PBE0 predicts that cubic BeO (Pm-3n, cubic) (at 15 GPa) has a computed min. direct gap of 8.099 eV. Measurements on BeO (P63mc) at ambient pressure find a band gap of 10.6 eV.
PBEsol0 predicts that rhombohedral CdCN2 (R-3m, rhombohedral) has a computed min. direct gap of 4.408 eV.
HSE12 predicts that rhombohedral YHBrI (R3m, rhombohedral) has a computed min. direct gap of 4.530 eV.
PBEsol predicts that orthorhombic InGaB2N4 (Amm2, orthorhombic) ([010] axis strained uniaxially by +1.2%) has a computed min. direct gap of 1.765 eV.
HISS predicts that monoclinic SiO2 (Cc, monoclinic) (ε_biax = +1.6% in the (010) plane, all other strains zero) has a computed min. direct gap of 8.412 eV. Experimentally, unstrained SiO2 (P42/mnm) has an optical gap of 8.75 eV (single crystal, 290 K, optical absorption threshold).
LC-ωPBE predicts that F (R-3m) (remark: doubtful: the result may owe much to the strain of another method's geometry) has a computed min. direct gap of 12.11 eV.
GW (G0W0@r2SCAN) predicts that tetragonal Ga2AlP2N (I-4m2, tetragonal) has a computed min. direct gap of 1.668 eV.
LDA (VWN) predicts that r-BN (uniaxially strained by +2% along [11-20], zero transverse strain) has a computed min. direct gap of 4.485 eV. Measurements on BN (hexagonal (layered), P63/mmc) find a smallest direct gap of 6.42 eV (film, 300 K, photocurrent excitation spectroscopy).
HSEsol gives Ga2Al3P3As2 (R3m) (+0.5% biaxial strain in the (0001) plane) a computed min. direct gap of 2.098 eV.
LMBJ gives hexagonal KCsS (P63/mmc, hexagonal) a computed min. direct gap of 3.725 eV.
PBEsol predicts that orthorhombic InAl3N4 (Amm2, orthorhombic) ((001) plane strained biaxially by +3%) has a computed min. direct gap of 1.890 eV.
rVV10 gives trigonal Sn2S3Se (P-3m1, trigonal) a computed min. direct gap of 0.902 eV.
HSE06 gives Li3Sb (Fm-3m) (+1% biaxial strain in the (001) plane) a computed min. direct gap of 3.014 eV. When Li3Sb (Fm-3m) is measured, the smallest direct gap is 3.1 eV (film, optical).
DD-RSH-CAM gives orthorhombic BaO4Br2 (Ccce, orthorhombic) a computed min. direct gap of 5.705 eV.
HSE06 gives AgInAt4 (I-4) (+1.6% biaxial strain in the (001) plane) a computed min. direct gap of 2.205 eV.
PBEsol predicts that SnZrI6 (R-3) has a computed min. direct gap of 1.214 eV.
r2SCAN predicts that monoclinic In2O3 (C2/m, monoclinic) has a computed min. direct gap of 1.322 eV. Measurements on In2O3 (Ia-3) find a band gap of 2.7 eV.
HSE06 predicts that cubic CdSe (F-43m, cubic) ((110) plane strained biaxially by -1%) has a computed min. direct gap of 1.494 eV, an energy relative to the unstrained structure of 1.581 meV per atom and a ⟨σ∥⟩ (tension positive) of -0.792 GPa. In experiments on unstrained CdSe (zincblende, F-43m), the band gap is 1.67 eV.
LDA predicts that orthorhombic BS (Fmm2, orthorhombic) has a computed min. direct gap of 2.996 eV.
sX-LDA predicts that monoclinic CdHgZn2S4 (Cm, monoclinic) ([010] axis strained uniaxially by -0.75%) has a computed min. direct gap of 1.702 eV.
EV93 predicts that trigonal Al2PAs (P3m1, trigonal) ([0001] axis strained uniaxially by +3%) has a computed min. direct gap of 2.466 eV.
r2SCAN gives Ge2SiN4 (Imma) (-0.75% biaxial strain in the (001) plane) a computed min. direct gap of 2.953 eV.
rSCAN gives NaCd2AlS4 (I-42m) a computed min. direct gap of 2.521 eV.
HSE06 predicts that rhombohedral CdHg2Zn2Se5 (R3m, rhombohedral) (fixed CdHg2Zn2S5 cell) has a computed min. direct gap of 0.958 eV.